DFT results

With HSEsol, we obtain for a nanosheet of VCl3 (vanadium(III) chloride) (remark: doubtful: this k-mesh is coarse for a metal) an ionisation energy of 7.8 eV.
Calculations on AlSc2Sb (#63) (same cell size and shape as Sc2SnSb) with r²SCAN yield an average DOS within approximately ±0.2 eV of the Fermi level of 0.499 states/eV per atom, an isotropic shear modulus μ (Hill approximation) of 34.27 GPa, a Young's modulus E in the Hill approximation of 85.46 GPa, a Poisson's ratio νH in the Hill approximation of 0.247, an aggregate compressional wave velocity VP of 5.039 km/s and a S-wave velocity of the polycrystalline material of 2.921 km/s.
With r2SCAN+D3(BJ), we obtain for C7H10O5 (P21) (at 3 GPa) an atomic volume of 8 Å3/atom. In the lab, C7H10O5 (P21) at ambient pressure shows a volume of 9.03 Å³/atom (100 K, diffraction).
Calculations on beta-berlinite (aluminum orthophosphate) ((0001) biaxial strain, ε∥ = +2%, ε⊥ = 0) with HSE06@PBE yield a theoretical band gap Eg of 7.3 eV. When unstrained AlPO4 (phase not stated) is measured, the optical gap is 8.1 eV.
Calculations on C7H4F2Se (#11) with r2SCAN+D3(BJ) yield an isotropic shear modulus μ (Hill approximation) of 3.00 GPa, a Young's modulus E in the Hill approximation of 8.05 GPa and a Poisson's ratio νH in the Hill approximation of 0.342.
With r²SCAN, we obtain for IrCo5 (#123) (biaxially strained by -1% in the (001) plane) a magnetic moment per atom of 1.7 μB per atom.
Calculations on NiAu5Sb (#123) with PBEsol (remark: doubtful) yield a S-wave velocity of the polycrystalline material of 1.339 km/s and a Debye temperature ΘD from the average sound velocity of 171.6 K.
Calculations on AlIn6Sb7 (#160) (uniaxial strain ε = -0.75% along [1-100]) with HSE06 yield a theoretical minimum direct band gap of 0.484 eV.
With r²SCAN, we obtain for Fe2YLaCSi2 (#8) (uniaxial strain ε = +2.4% along [010]) a lattice constant a of 10.72 Å, a lattice parameter b of 4.068 Å, a lattice parameter c of 6.920 Å, a ρ of 5.809 g/cm³, a nearest-neighbor distance averaged over all atoms of 2.178 Å and a shortest C–neighbor distance in the first coordination shell of 1.779 Å.
Calculations on SmNaSe2 (#166) with PBEsol yield an average DOS within approximately ±0.2 eV of the Fermi level of 2.302 states/eV per atom, a mean Fermi speed of 0.539 10⁵ m/s, a spin polarization around the Fermi energy of 99.96 % and a maximum spin magnetic moment on a single atom of 5.204 Bohr magnetons.
With rSCAN, we obtain for Cs3Cl2Br (P-6m2) (remark: doubtful) a hole effective mass mh* harmonically averaged over directions of 4.314 m₀.
With r²SCAN, we obtain for WMo2Se6 (P-6m2) (+3% biaxial strain in the (0001) plane) a hole effective mass mh* harmonically averaged over directions of 0.901 m₀.
Calculations on Cr2ZrTi2CP4 (Imm2) with PET-OMat-S (machine-learned potential) yield an atomic volume of 14 Å3/atom.
With PET-OMat-S (machine-learned potential), we obtain for TiSn2 (Fddd) a B0 of 64 GPa.
With SevenNet-l3i5 (machine-learned potential), we obtain for BaSr3Zr4O12 (P-42m) (remark: without LO-TO splitting) an ω_max(Γ) of 784 1/cm.
With rVV10, we obtain for ordered PdSe0.5S1.5 (#4) (biaxially strained by -1.6% in the (001) plane) an atomic volume of 21 Å3/atom.
With PBEsol, we obtain for IrLiSi2O6 (#146) a lowest optical phonon frequency at Γ (imaginary shown as negative) of 238.0 1/cm.
Calculations on rock-salt gallium(II) telluride (#225) with PBEsol yield an average DOS within approximately ±0.2 eV of the Fermi level of 0.377 states/eV per atom and a mean Fermi speed of 12.02 10⁵ m/s.
With HSE06+BSE, we obtain for Al2AgS3I (#8) a real part of the complex refractive index at 589 nm with excitonic effects of 2.442.
Calculations on SrGaF5 (Immm) with PET-MAD-S 1.6 (machine-learned potential) yield a heat of formation of -3.5 eV per atom.
With SevenNet-0 (machine-learned potential), we obtain for ZnMgPb2S4 (#47) (remark: without LO-TO splitting) an ω_max(Γ) of 271 1/cm.
With PBEsol, we obtain for Ru4Nb4CN3 (#107) a theoretical band gap Eg of 0.0 eV.
Calculations on Sr3Zn2Sn2 (Immm) (+3% biaxial strain in the (001) plane, other dimensions held) with BEEF-vdW yield an average DOS within approximately ±0.2 eV of the Fermi level of 0.443 states/eV per atom, a strain energy of 12.33 meV per atom and a ⟨σ∥⟩ (tension positive) of 2.008 GPa.
With rVV10, we obtain for CBr3F3Ge (#12) an atomic volume of 24 Å3/atom.
Calculations on MnMgSi (#129) with r²SCAN (remark: doubtful) yield an isotropic shear modulus μ (Hill approximation) of 57.07 GPa, a Young's modulus E in the Hill approximation of 136.8 GPa, a C11 of 141.4 GPa, a C12 of 37.93 GPa, a C13 of 38.93 GPa and a C33 of 169.3 GPa.
With r²SCAN, we obtain for Au2AgZn (P4/mmm) an average DOS within approximately ±0.2 eV of the Fermi level of 0.266 states/eV per atom and a mean Fermi speed of 10.43 10⁵ m/s.
With LDA, we obtain for Ag2FeSiS4 (Pc) (spins up-up-down-down) an average DOS within approximately ±0.4 eV of the Fermi level of 0.368 states/eV per atom, a maximum spin magnetic moment on a single atom of 2.932 Bohr magnetons and a ΔE vs. the FM-start solution of -14.98 meV per Fe atom.
With r²SCAN, we obtain for cubic SnTiO3 (Pm-3m) (started as Pmmm) (remark: doubtful: it includes the strain energy of another functional's geometry) a heat of formation of -2.3 eV per atom.
Calculations on Mo2NiPt (Pmm2) (at 4 GPa) with r²SCAN yield an atomic volume of 14 Å3/atom.
With PBEsol, we obtain for CuAgPS4 (#82) (biaxially strained by +0.75% in the (001) plane) an atomic volume of 21 Å3/atom.
Calculations on Mo2GaC MAX phase (P63/mmc) with MS0 yield an atomic volume of 13 Å3/atom.
With HSEsol, we obtain for L10 RhTi ((001) biaxial strain, ε∥ = +2%, ε⊥ = 0) an average DOS within approximately ±0.2 eV of the Fermi level of 0.793 states/eV per atom and a mean Fermi speed of 5.323 10⁵ m/s.